First-principles data

| Crystal | Symmetry | Theory | Remark | Total magnetic moment per atom [μB per atom] | experiment |
|---|---|---|---|---|---|
| CuCr<sub>2</sub>Te<sub>4</sub> | Fd-3m, #227 | DFT-r2SCAN | - | 0.78 | net moment 0.714 μB/atom (roughly) |
| AgCdGaTe<sub>3</sub> | Cc, #9 | DFT-r2SCAN | - | 0.00 | - |
| silver sesquioxide | Fdd2, #43 | DFT-r2SCAN | - | 0.00 | - |
| Zr<sub>6</sub>MnBi<sub>2</sub> | P-62m, #189 | r2SCAN+rVV10 | - | 0.00 | - |
| Sc3ZrO | P4/mmm | DFT-r2SCAN | - | 0.00 | - |
| Ho4HfIr5 | P4/mmm | DFT-r2SCAN | 4f moments left out | 0.00 | - |
| PdPb2 | I4/mcm | r2SCAN+rVV10 | - | 0.00 | - |
| ordered Hg<sub>0.2</sub>Cd<sub>0.8</sub>Te | R3m, #160 | HSE06+D3 | - | 0.00 | - |
| Sr<sub>2</sub>Cu<sub>2</sub>ZrS<sub>5</sub> | C2/m, #12 | DFT-r2SCAN | - | 0.00 | - |
| PtTeO<sub>4</sub> | C2/c, #15 | DFT-r2SCAN | - | 0.00 | - |
| Mg<sub>2</sub>Ga<sub>2</sub>Te<sub>5</sub> | P-3m1, #164 | DFT-HSE06 | - | 0.00 | - |
| Cs2Bi2O5 | Imma | DFT-HSE06 | - | 0.00 | - |
| rhodium monoarsenide | Pnma, #62 | DFT-PBEsol | - | 0.00 | - |
| Ag<sub>2</sub>HgGeSeS<sub>3</sub> | Pmn2<sub>1</sub>, #31 | DFT-r2SCAN | - | 0.00 | - |
| Y<sub>10</sub>Sn<sub>3</sub>Te<sub>3</sub> | P-62m, #189 | DFT-r2SCAN | - | 0.19 | - |
| Cd<sub>3</sub>O(OH)<sub>4</sub> | P-3m1, #164 | r2SCAN+D4 | - | 0.00 | - |